* orthorhombic Ta2NbCN2 [Amm2, No. 38], (010) slab, t_film = 9.2 Å: GGA-PBE surface energy per unit area 3.14 J/m2
* monoclinic RuIr3O8 [C2/m, No. 12]: MACE-MPA-0 (machine-learned potential) K0 255 GPa
* pyrite-type copper diselenide: WC density of states within about 0.4 eV of the Fermi energy 0.568 states/eV per atom
* rhombohedral yttrium orthoaluminate [R32, No. 155]: RPBE (remark: doubtful: it includes the strain energy of another functional's geometry) formation energy -2.89 eV atom⁻¹ [observed: YAlO3 (perovskite, Pnma): formation enthalpy = -1813.4 kJ/mol, or -3.7589 eV/atom (298 K)]
* Ga2ScAlO6 [R3]: HSEsol (remark: doubtful: it includes the strain energy of another functional's geometry) GaAlO3–GaScO3 mixing energy (R32 endmembers as reference) 3.269 meV/atom
* 1T'-molybdenum ditelluride: rev-vdW-DF2 density of states within about 0.4 eV of the Fermi energy 0.371 states/eV per atom
* ZnSnO3 [C2/m], (001) surface, 17.4 Å film: DFT-LDA surface energy per unit area 0.86 J/m2
* orthorhombic Hf2Ta3C5 [Immm, No. 71], (010) slab, t_film = 4.5 Å: GGA-PBE (remark: doubtful: it includes the strain energy of another functional's geometry) surface energy per unit area 1.86 J/m2
* MgZnO2, thin film exposing the (001) face, thickness ≈ 11 Å, Hg substituted for the outermost Zn: GGA-PBEsol average nearest-neighbor distance 2.094 Å, geometric thickness (center to center of the outermost atoms) 10.13 Å, separation between a replacement atom and the closest atom in the rest of the thin film 2.158 Å
* hexagonal hafnium [P6/mmm, No. 191], (0001) slab, t_film = 16.2 Å: revPBE electron work function 3.14 eV [observed: Hf (P63/mmc): work function = 3.6 eV (thermionic)]
* hexagonal diplatinum silicide: r²SCAN V/N 14.6 Å3/atom [observed: Pt2Si (I4/mmm): volume = 15.49 Å³/atom (diffraction)]
* triclinic ZnCd2Hg3Te6 [P1, No. 1]: GGA-PBEsol V/N 33.1 Å3/atom
* trigonal TaNbCN [P3m1, No. 156], neutral V_Ta, supercell size: 36 atoms, reference: pure elements: PET-OMat-S (machine-learned potential) defect formation enthalpy ΔHf 1.80 eV
* orthorhombic RhCuAl2 [Pmm2, No. 25], Zn_Cu (site 1 of 3), on 1 of 6 sublattice sites: r²SCAN a-axis lattice constant 2.975 Å, unit-cell edge length b 6.044 Å, lattice constant c 8.821 Å, average nearest-neighbor distance at the 8-coordinate dopant site 2.630 Å, ΔV_atom/V_atom 1.073 %
* rhombohedral MgPbSSe [R3m, No. 160]: PET-OMat-S (machine-learned potential) K0 56 GPa
* YCuTe2 [P3m1], (11-20) surface, 4.3 Å film: GGA-PBEsol surface energy per unit area 0.47 J/m2
* rhombohedral dibarium nitride [R-3m, No. 166], (11-20) slab, t_film = 9.8 Å: PET-OMat-S (machine-learned potential) surface energy per unit area 0.21 J/m2
* R8 germanium, (10-10) slab, H-terminated 9.4 Å slab: GGA-PBE CBM depth below vacuum 4.17 eV
* Sn2Ge2Se3Te [Pm]: rSCAN (remark: doubtful: it includes the strain energy of another functional's geometry) formation energy -0.24 eV atom⁻¹
* trigonal Si6Ge5Sn [P3m1, No. 156], neutral V_Si (site 2 of 6), supercell size: 36 atoms, reference: pure elements: DFT-LDA (remark: doubtful: it includes the strain energy of another functional's geometry) defect formation enthalpy ΔHf 0.27 eV
* strontianite (strontium carbonate) [Pnma, No. 62], (010) slab, t_film = 10.3 Å: HSE calculated E_gap 5.20 eV
* WMo2S6, 2D slab: HSE CBM depth below vacuum 3.96 eV
* tetragonal HfSi4C5 [I-4, No. 82]: vdW-DF-cx calculated maximum bandgap in the neighbourhood of the Fermi energy 1.764 eV, calculated energy separation between the highest filled and lowest empty states 1.764 eV
* Ge2Si3 [C2/m], neutral Si vacancy (site 2 of 3), 30-atom cell, Si-rich: r²SCAN (remark: doubtful) defect formation enthalpy ΔHf 2.55 eV
* monoclinic YScIn2N4 [Pm, No. 6], C_N (site 5 of 8), C doping level: 6.25%: r²SCAN net spin magnetic moment per cell 1 μB, largest local magnetic moment (spin contribution) 0.264 μB
* rock-salt scandium arsenide [Fm-3m, No. 225]: GGA-PBEsol a-axis lattice constant 5.414 Å [observed: a = 5.487 Å (NaCl type)]
* Bi2SSeTe [R3m], sheet, 1 layer: HSE06@PBE (remark: doubtful) CBM depth below vacuum 4.74 eV
* rock-salt cadmium oxide: r²SCAN+D4 (remark: doubtful) density of states within about 0.4 eV of the Fermi energy 0.024 states/eV per atom
* ScNbSi2 [Pmc21], neutral Si vacancy (next to 3 Nb, 4 Sc and 2 Si), 32-atom cell: GGA-PBE density of states within about 0.4 eV of the Fermi energy 0.475 states/eV per atom
* trigonal TiNi3Al2 [P-3m1, No. 164]: GGA-PBEsol formation energy -0.65 eV atom⁻¹
* cubic Ga4SbAs3 [P-43m, No. 215]: PET-OMat-S (machine-learned potential) K0 54 GPa
* tetragonal CuZr2Sb3 [P-4m2, No. 115], neutral V_Zr, supercell size: 24 atoms, reference: pure elements: GGA-PBEsol defect formation enthalpy ΔHf 3.03 eV